Simulation summary

Ca2Bi2O5 (P-1); HSE06; mean atomic volume: 16.9 A^3/atom
BiP5 (P-1); r2SCAN+rVV10 (remark: with spin-orbit coupling); energy relative to the most stable decomposition products: 63 meV/atom
epsilon1-copper germanide (001) (Pmmn); RPBE (remark: on (001), next to Cu and Ge); RPBE energy barrier for O₂ dissociation from the molecularly adsorbed state: 0.40 eV; transition-state energy ETS for dissociative adsorption of O₂ with the RPBE functional: 0.02 eV; RPBE dissociative adsorption energy of O₂ (adjacent fragments): -2.32 eV
CuV(PO₄)₂ (P1̄); r2SCAN+U+rVV10; mean atomic volume: 10.8 A^3/atom
TaVCo (Amm2); r2SCAN; maximum on-site magnetic moment: 1.41 μ_B; saturation magnetization: 0.00 T; magnitude of the spin polarisation P at the Fermi energy: 0.00 %; energy by which FM order is favored over the best competing order: -12 meV per magnetic atom
chalcopyrite zinc tin arsenide (110); the study of adsorption in HSE06 (starting from r2SCAN+rVV10's structures); ΔE_ads(NH₃) at the HSE06 level: -1.04 eV
Dy2O3 (P-3m1), interstitial H; r2SCAN, against HSE06's band edges (remark: 4f levels left out); donor depth below Ec: 2.42 eV; distance of the deepest charge transition level from the closer band edge: 2.42 eV; acceptor ionization energy: 3.33 eV; ΔE_form(H_i, q = +1, EF = E_VBM) for a H₂ gas reservoir: -1.31 eV
ordered CdSe₀.₅S₀.₅ (I4̄2d); HSE06+D3; ΔHf: -0.71 eV/atom
TmCuAl (P6̄2m); r2SCAN; current spin polarization P (majority minus minority): 0.00 %; minimum plasma energy ħω_p over all directions: 3.83 eV; maximum plasma frequency over all directions: 4.77 eV; ρλ figure of merit: 13.8 10⁻¹⁶ Ω m²; best-axis ρλ product: 10.8 10⁻¹⁶ Ω m²; product of bulk resistivity and mean free path along the least favourable axis: 16.1 10⁻¹⁶ Ω m²
3R-Nb₂CS₂; r2SCAN+D4; ΔHf: -1.05 eV/atom
DyCuOSe (P4/nmm); DD-r2SCANH (remark: 4f levels left out); theoretical Eg: 2.70 eV
ordered ZrI₁.₅Cl₁.₅ (Amm2); r2SCAN+rVV10; mean atomic volume: 33.9 A^3/atom
AsS₂ (P2₁), tin substitutional on arsenic (SnAs); the study of a defect (r2SCAN+rVV10, against HSE06's band edges); ΔHf of the defect at EF = E_VBM + Eg/2 in its most favorable growth limit: 0.85 eV
Co₂Al₅ (P6₃/mmc); revTPSS; ρ: 4.46 g cm⁻³; N(EF): 0.13 per eV per atom; vs experiment: density 4.329 g/cm³ (X-ray)
NiC₆ON₂H₄Cl₂ (P2/c); r2SCAN+rVV10; theoretical Eg: 1.43 eV
CsAs₃O₈ (C2/c); r2SCAN+rVV10; mean atomic volume: 14.5 A^3/atom; vs experiment: volume 14.53 Å³/atom (293 K, diffraction)
SrMo₆Te₆ (P6̄); r2SCAN+rVV10; magnetic moment: 0.00 μB/atom
Ba7Al4Sb9 (Pmmn); r2SCAN+rVV10; magnetic moment: 0.00 μB/atom
ordered Pb₂Zr₀.₁₂₅Ti₀.₈₇₅O₄ (Cm); r2SCANh; magnetic moment: 0.00 μB/atom
Zr₅Ga₃ (I4/mcm); r2SCAN; mean atomic volume: 20.1 A^3/atom
Cu7PS6 (P213); r2SCAN, averaged at 300 K, over all directions; average hole effective mass: 5.14 m_0
BaErAl₃SiO₃N₄ (P6₃mc); r2SCAN+rVV10; shear modulus of elasticity: 100 GPa; elastic modulus (E): 250 GPa
AgZnInTe₃ (I4̄2d); r2SCAN+rVV10; mean atomic volume: 31.6 A^3/atom
Cu₂HgSiTeS₃ (Cm), manganese interstitial defect (Mnᵢ); the study of a defect (r2SCAN, against HSE06's band edges); ΔHf of the defect at EF = E_VBM + Eg/2 in its most favorable growth limit: 1.58 eV; interstitial formation energy at mid-gap (elemental reference): 0.21 eV